- Hf2VTiN4 (space group Pmm2, no. 25), with the lattice vectors of Hf2ZrTiN4: GGA-PBEsol calculated Eg 0.00 eV
- CaTaIr2Al (space group I-4m2, no. 119): HSE12s calculated Eg 0.00 eV
- Ba3Ti2S6 (space group I4/mmm), -0.5% biaxial strain in the (001) plane: rev-vdW-DF2 calculated Eg 0.00 eV
- CdC2N2Se2 (space group C2/c, no. 15): evGW0@r²SCAN calculated Eg 4.44 eV
- Ag4Zn2Si2Se3S5 (space group P1), +1.5% uniaxial strain along [100]: HSE calculated Eg 2.53 eV
- Sn8PbGe (space group P4/m, no. 83): HSEsol calculated Eg 0.00 eV
- ordered Ge0.75Si0.25O2 (space group Cmmm, no. 65): r²SCAN-L calculated Eg 2.50 eV
- ordered Ga0.4Al0.6P0.6As0.4 (space group Imm2, no. 44): GGA-PBEsol calculated Eg 1.34 eV
- SiC (space group P-6m2), -1% uniaxial strain along [0001]: HSE12 calculated Eg 2.82 eV [measured: unstrained SiC (4H, P63mc): band gap 3.2 eV (298 K)]
- Cs2TiBr5I (space group I4mm, no. 107), under biaxial strain of +1% in the (110) plane, other dimensions fixed: HSE calculated Eg 2.36 eV
- BaPtAu4 (space group Cmmm, no. 65), 1 GPa: SCAN+rVV10 calculated Eg 0.00 eV
- TiRu2CN2 (space group Cm), on the lattice of TiMo2CN2: HSE calculated Eg 0.00 eV
- ordered MgSn0.5Ge0.5N2 (space group I-4, no. 82): AK13 calculated Eg 2.73 eV
- BeCuAgGeTe4 (space group I-4, no. 82): HSE (remark: doubtful) calculated Eg 0.28 eV
- ruthenium aluminide (RuAl) (space group P2/m, no. 10): rev-vdW-DF2 calculated Eg 0.00 eV [measured: RuAl (Pm-3m): band gap 0 eV (metallic, no gap)]
- cobalt sulfarsenide (CoAsS) (space group P213, no. 198), with the lattice vectors of RhAsS: HSE calculated Eg 1.66 eV [measured: unstrained CoAsS (cobaltite, Pca21): band gap 0.75 eV (298 K)]